Simulation summary

Ag3Au2In (P1) / SevenNet-l3i5 (machine-learned potential) / atomic volume 18.7 Å³/atom
MgCdCoAs2O8 (P1) / PBEsol / atomic volume 12.7 Å³/atom
Na2LiMoO3F3 (R3) / r²SCAN / atomic volume 12.1 Å³/atom
Rb2Na4AsP (Pmm2) / HSE12s / atomic volume 30.8 Å³/atom
ZnSiSb2 (I-42d) / PET-OMAD-S (machine-learned potential) / atomic volume 27.1 Å³/atom
Nb3Mo2CrC2N4 (Cm) / HSE06 / atomic volume 10.1 Å³/atom
YGaGe (P3m1) / PBEsol / atomic volume 20.3 Å³/atom
ZrTi5BSb2 (Amm2) / PBEsol / atomic volume 16.9 Å³/atom
Pt8AgAu (P2/m) / PET-OMat-S (machine-learned potential) / atomic volume 15.9 Å³/atom
LaY3PtCu3 (Pmm2) / r²SCAN / atomic volume 22.6 Å³/atom
Y2PdCuAl4 (Amm2) / PBEsol / atomic volume 18.1 Å³/atom
CaSb (R3m) / r²SCAN / atomic volume 33.1 Å³/atom
InAl4N4As (I-4) / PET-MAD-S 1.6 (machine-learned potential) / atomic volume 13.3 Å³/atom
C15 YbIr2 / SCAN / atomic volume 16.5 Å³/atom; vs experimental value: volume 17.42 Å³/atom (diffraction)
YSc2N3 (Pmmn) / PBEsol / atomic volume 12.2 Å³/atom
Ba3Zn2Pb4 (C2/m) / PET-OMAD-S (machine-learned potential) / atomic volume 33.6 Å³/atom
CoPtF6 (R-3) / r²SCAN / atomic volume 12.3 Å³/atom; vs experimental value: volume 12.46 Å³/atom (diffraction)
CdHg4Se3Te2 (Imm2) / PET-OMat-S (machine-learned potential) / atomic volume 33.1 Å³/atom
PtTeCl2 (P-1) / rev-vdW-DF2 / atomic volume 24.0 Å³/atom
Ta2WMo3N4 (P4mm) / MACE-MPA-0 (machine-learned potential) / atomic volume 11.7 Å³/atom
GaAl2N3 (Cc) / r²SCAN / atomic volume 10.7 Å³/atom
Mg2Rh3In (P4/mmm) / r2SCAN+SOC / atomic volume 15.3 Å³/atom
Rb5AuO2Te (P4/mmm) / SCAN / atomic volume 33.7 Å³/atom
Rb2BaSn2Se4 (C2/m) / PBEsol / atomic volume 33.4 Å³/atom